cation-ordered rock-salt Li₃NbO₄, point defect Ag_Li, 1/12 substitution by GGA-PBEsol -> computed maximum gap around the Fermi energy 2.419 eV, computed energy of the lowest unoccupied state relative to the highest occupied state 2.419 eV
In4GaAlN6 in P3, neutral In vacancy (site 1 of 2), 36-atom cell by HSE -> computed maximum gap around the Fermi energy 0.768 eV, computed energy of the lowest unoccupied state relative to the highest occupied state 0.768 eV, net spin magnetic moment per cell 3 Bohr magnetons, largest on-site spin moment 0.684 Bohr magnetons
enargite-type Cu₃PS₄ by HISS -> computed maximum gap around the Fermi energy 3.101 eV, computed energy of the lowest unoccupied state relative to the highest occupied state 3.101 eV
černýite (Cu₂CdSnS₄), point defect Te_Sn, 1/4 substitution by HSE12s -> computed maximum gap around the Fermi energy 1.191 eV, computed energy of the lowest unoccupied state relative to the highest occupied state 1.191 eV [measured: undoped Cu2CdSnS4 (tetragonal, I-42m): band gap = 1.4 eV]
HPb₂PF₁₀ in P1̄, point defect Ge_Pb, 1/4 substitution by HSE -> computed maximum gap around the Fermi energy 6.190 eV, computed energy of the lowest unoccupied state relative to the highest occupied state 6.190 eV
KAgOsCl₆ in P312, point defect I_Cl, 1/18 substitution by HSE (remark: doubtful) -> computed maximum gap around the Fermi energy 1.393 eV
Re2SSeTe2, As substituting for S in a sheet, 1 in 6 by HSE (remark: doubtful: the cell isn't fully relaxed) -> computed maximum gap around the Fermi energy 1.272 eV, computed energy of the lowest unoccupied state relative to the highest occupied state 0.000 eV
NaCl-type GaN, point defect Sb_Ga, 1/27 substitution by DD-r2SCANH -> computed maximum gap around the Fermi energy 1.263 eV, computed energy of the lowest unoccupied state relative to the highest occupied state 0.664 eV [measured: undoped GaN (P63mc): band gap = 3.39 eV (300 K)]
Hf₃Si₃N₈ in C2 by HSE06@PBE -> computed maximum gap around the Fermi energy 3.066 eV, computed energy of the lowest unoccupied state relative to the highest occupied state 3.066 eV
Tl₃BO₃ in P6₃/m, point defect Si_B, 1/4 substitution by GGA-PBEsol -> computed maximum gap around the Fermi energy 0.624 eV, computed energy of the lowest unoccupied state relative to the highest occupied state 0.000 eV
SrZrGeO₅ in C2/c, point defect Bi_Zr, 1/4 substitution by evGW@r2SCAN -> computed maximum gap around the Fermi energy 2.370 eV, computed energy of the lowest unoccupied state relative to the highest occupied state 2.285 eV
MgZn₃O₄ in Cmcm, point defect Li_Mg, 1/4 substitution by HSE -> computed maximum gap around the Fermi energy 3.172 eV, computed energy of the lowest unoccupied state relative to the highest occupied state 0.000 eV [measured: MgZn3O4 (alloy, P63mc): band gap = 3.83 eV (film, optical absorption)]